Calculated properties

## PtNi2 intermetallic in Immm
DFT (PBEsol) results
formation energy: -0.06 eV per atom

## magnesium zinc oxide (MgZnO2) in P3m1
DFT (LDA) results
remark: doubtful: it includes the strain energy of another functional's geometry
formation energy: -2.34 eV per atom

## CdBaAsF in P4/nmm
DFT (r2SCAN) results
formation energy: -2.10 eV per atom

## ScNbSe2Te2 in Pmn21
rVV10 results
remark: doubtful: it includes the strain energy of another functional's geometry
formation energy: -0.79 eV per atom

## wurtzite zinc monosulfide
DFT (PBEsol) results
remark: doubtful: it includes the strain energy of another functional's geometry
formation energy: -0.82 eV per atom
measured: ZnS (zincblende, F-43m): formation enthalpy -206 kJ/mol (298.15 K)

## calcium titanium tin oxide (Ca2TiSnO6) in P4/mmm
DFT (PBE) results
formation energy: -2.58 eV per atom

## dipotassium hexafluorotitanate (K2TiF6) in P-3m1
PET-MAD-S 1.6 (machine-learned potential) results
formation energy: -3.57 eV per atom

## HfTiBN in R3m
PET-OMat-S (machine-learned potential) results
formation energy: -1.15 eV per atom

## molybdenum tin sulfide (MoSn2S6) in C2/m
vdW-DF results
formation energy: -0.53 eV per atom

## titanium indium oxide (Ti3InO6) in R3
DFT (PBE) results
formation energy: -2.45 eV per atom

## magnesium hafnium oxide (MgHf2O5) in Cmcm
DFT (PBE) results
remark: doubtful: it includes the strain energy of another functional's geometry
formation energy: -3.34 eV per atom

## AsP in R3m
revTPSS results
remark: doubtful: it includes the strain energy of another functional's geometry
formation energy: 0.08 eV per atom

## Sc3InGa2N6 in P2/m
DFT (PBEsol) results
formation energy: -1.02 eV per atom

## Al2InB3N6 in Cm
DFT (PBE) results
remark: doubtful: it includes the strain energy of another functional's geometry
formation energy: -0.59 eV per atom

## Cd6S5Te in P3m1
DFT (PBEsol) results
formation energy: -0.57 eV per atom

## Al2Ga8AsP3Sb6 in P1
PET-MAD-S 1.6+D3(BJ) (machine-learned potential) results
formation energy: -0.30 eV per atom

## TiO2(B) in C2/m
DFT (PBE) results
remark: doubtful: it includes the strain energy of another functional's geometry
formation energy: -3.04 eV per atom
measured: TiO2 (phase not stated): formation enthalpy -912 kJ/mol (298 K)

## SnGe3O8 in C2
DFT (PBEsol) results
formation energy: -1.58 eV per atom

## PtNiSi2 in Pmc21
DFT (PBE) results
remark: doubtful: it includes the strain energy of another functional's geometry
formation energy: -0.56 eV per atom

## hafnium zirconium nitride (HfZrN) in Pmn2_1
PET-OMat-S (machine-learned potential) results
formation energy: -1.30 eV per atom

## Zn4MgS3O2 in Imm2
optB88-vdW results
remark: doubtful: it includes the strain energy of another functional's geometry
formation energy: -1.36 eV per atom

## AlGaAsSb in R3m
DFT (PBEsol) results
formation energy: -0.18 eV per atom

## zirconium(IV) telluride (ZrTe2) in P-3m1, 2D form, thickness 1 layer
DFT (LDA) results
remark: doubtful: it includes the strain energy of another functional's geometry
formation energy: -0.86 eV per atom

## BaPb intermetallic in Cmcm
DFT (PBE) results
formation energy: -0.63 eV per atom
measured: formation enthalpy -150 kJ/mol, or -0.7773 eV/atom

## aluminium monoxycarbide (Al2CO) in R3m
DFT (PBE) results
remark: doubtful: it includes the strain energy of another functional's geometry
formation energy: -1.07 eV per atom

## scandium indium tantalum oxide (ScInTa2O8) in P2
DFT (PBE) results
formation energy: -2.78 eV per atom

## indium gallium aluminum phosphide (InGa2AlP4) in Pm
DFT (r2SCAN) results
formation energy: -0.52 eV per atom

## sodium lithium tantalum oxide (NaLiTa2O6) in Cmmm
r2SCAN+rVV10 results
remark: doubtful: it includes the strain energy of another functional's geometry
formation energy: -2.93 eV per atom

## Sn4SeSO6 in R3m
DFT (r2SCAN) results
formation energy: -1.34 eV per atom

## Mg3F2Br4 in I4/mmm
PET-MAD-S 1.6 (machine-learned potential) results
formation energy: -2.31 eV per atom

## alpha-molybdenum monoboride
DFT (LDA) results
formation energy: -0.57 eV per atom
measured: formation enthalpy -103.9 kJ/mol (powder, 298 K)

## scandium indium gallium nitride (Sc3In2GaN6) in P2/m
PET-MAD-S 1.6 (machine-learned potential) results
formation energy: -1.08 eV per atom